Computed values

compound; symmetry; system; method; remark; result; measured
In4Sb3Se; I-42m, #121; (114) surface; r2SCAN+rVV10; -; specific surface energy 0.49 J/m^2; -
Hg3As2Se6; I-43m, #217; -; the study of doping limits (r2SCAN+rVV10, against HSE06's band edges); -; "p-type pinning level E_pin − E_VBM 0.10 eV; depth of the n-type pinning level below the bottom of the conduction band 0.45 eV; doping limit (lesser of n-type and p-type) 0.10 eV"; -
1T-germanium disulphide; -; -; r2SCAN+D4; -; "shear modulus 26 GPa; Young's modulus (Y) 65 GPa"; GeS2 (amorphous): shear modulus 6.06 GPa (glass, listed for glass transition range), Young's modulus 20 GPa
RaSmCdPSe2; Pnma; -; r2SCAN+rVV10; 4f levels left out; calculated minimum direct band gap 1.32 eV; -
Cs2KYH6; Fm-3m; gap: HSE06, wavelength: 589, thickness: 500; r2SCAN with independent particles and HSE06's gap, at long wavelengths; -; "static refractive index in the independent-particle approximation 1.70; independent-particle birefringence Δn in the long-wavelength limit 0.000"; -
intermetallic V2Ni2Pt; Immm, #71; -; r2SCAN; -; calculated VBM–CBM gap 0.00 eV; -
CsAg2Te2 (cesium silver telluride); P4/nmm, #129; -; r2SCAN; −0.44 eV on another face; r2SCAN Ead(COOH) -0.95 eV; -
KAlTaO3F3; Ima2, #46; -; HSE06; -; calculated VBM–CBM gap 6.54 eV; -
CuNiO2; C2/m; -; r2SCAN; -; heat of formation -0.95 eV/atom; -
MnCoNiGe (manganese cobalt nickel germanide); P21/m, #11; -; r2SCAN; -; magnetization M 1.36 μB per atom; MnCoNiGe (alloy, Fm-3m): saturation moment per atom 1.025 μB (5 K, magnetisation isotherm to 50 kOe)
Co3BeGe2 (cobalt beryllium germanide); P-6m2, #187; without spin polarization; r2SCAN; -; volume 12.6 Å3/atom; -
Sr2CaONF; Pnma, #62; -; HSE06; -; volume 17.2 Å3/atom; -